AlSb (F-43m) | RPBE | mean atomic volume: 31 Å³ per atom [measured: volume = 28.86 Å³/atom (diffraction)]
Cd<sub>2</sub>S<sub>3</sub>SeZn<sub>2</sub> (P3m1, no. 156) | PET-OMat-S (machine-learned potential) | mean atomic volume: 24 Å³ per atom
AuCu3-type In<sub>3</sub>Y (Pm-3m, no. 221) | r²SCAN | mean atomic volume: 25 Å³ per atom [measured: volume = 24.33 Å³/atom (diffraction)]
Fe2P-type barium chloride | LAK | mean atomic volume: 30 Å³ per atom [measured: BaCl2 (Fm-3m): volume = 32.95 Å³/atom (diffraction)]